Computed values

crystal & space group & case & theory & calculated energy band gap [eV] & observed \\
\hline
PdAuSn & I4mm, tetragonal & - & r²SCAN+SOC & 0.00 & - \\
WMn2Si & Fm-3m & (110) surface, 10.1 Å film & r2SCAN meta-GGA & 0.00 & - \\
Ba4Zn2In & R-3m & (10-11) surface, 4.9 Å film & HSE06 hybrid DFT & 0.00 & - \\
Cr2As & P4/nmm, tetragonal & (1 0 0) facet, slab thickness = 10.5 Å & PBEsol+DMFT & 0.00 & - \\
CdGeN2 (cadmium germanium nitride) & I-42d, tetragonal & (1 1 0) facet, slab thickness = 5.2 Å & HSE06 hybrid DFT & 2.13 & - \\
Rb2NbCl6 & Fm-3m, cubic & (1 1 1) facet, slab thickness = 17.2 Å & r²SCAN+SOC & 0.00 & - \\
TlSbTeO6 & P312, trigonal & (11-20) facet, slab thickness = 5.3 Å & HISS & 4.03 & - \\
Pb4SnS5 & I4/m, tetragonal & (1 1 0) facet, slab thickness = 13.1 Å & HSE06 hybrid DFT & 1.71 & bulk Pb0.8Sn0.2S (alloy, Pnma): band gap = 1.22 eV (295 K, diffuse reflectance) \\